Q: What does r2SCAN meta-GGA give for Lu1 Mn1 O1 P1 in No. 129?
A: The computed band gap Eg is 0.6 eV.

Q: What does HSE06 hybrid DFT give for Ag1 Bi1 Br2 S1 in No. 63?
A: The computed band gap Eg is 1.4 eV.

Q: What does evGW0 give for Al1 Cl1 O1 in No. 59?
A: The computed band gap Eg is 9.2 eV.

Task: estimate the HSEsol result for LiNbSe2 in P63/mmc.
Answer: computed band gap Eg 1.0 eV

Task: estimate the HSE06 hybrid DFT result for B2 C2 Ca1 in No. 140.
Answer: computed band gap Eg 1.0 eV

Task: estimate the r2SCAN+rVV10 result for Mg1 Mn1 Te2 in No. 164.
Answer: computed band gap Eg 0.9 eV

Task: estimate the HSE06 hybrid DFT result for NaSbTe2 in C2/c.
Answer: computed band gap Eg 0.7 eV
In experiments on NaSbTe2 (alloy, Fm-3m), the band gap is 0.47 eV.

Task: estimate the r2SCAN+rVV10 result for Ga2 O11 Si4 in No. 2.
Answer: computed band gap Eg 4.3 eV

Q: What does HSE06 hybrid DFT give for Ag1 Cl2 Na1 in No. 186?
A: The computed band gap Eg is 4.1 eV.

Q: What does r2SCAN meta-GGA give for Ba2V3F12 in R3?
A: The computed band gap Eg is 0.2 eV.

Task: estimate the r2SCAN meta-GGA result for Au2 Cs2 Pt1 in No. 139.
Answer: computed band gap Eg 0.7 eV

Q: What does HSE06 hybrid DFT give for O6 Pb3 W1 in No. 146?
A: The computed band gap Eg is 3.1 eV.

Task: estimate the r2SCAN+U+rVV10 result for Mn(HCO3)2 in P21/c.
Answer: computed band gap Eg 4.4 eV

Q: What does r2SCAN meta-GGA give for Al1 B1 F7 Na1 in No. 146?
A: The computed band gap Eg is 8.2 eV.

Q: What does HSE06 hybrid DFT give for Ga1 O6 Sr2 Ta1 in No. 148?
A: The computed band gap Eg is 5.8 eV.

Task: estimate the HSE06 hybrid DFT result for KInTe2 in I4/mcm.
Answer: computed band gap Eg 1.8 eV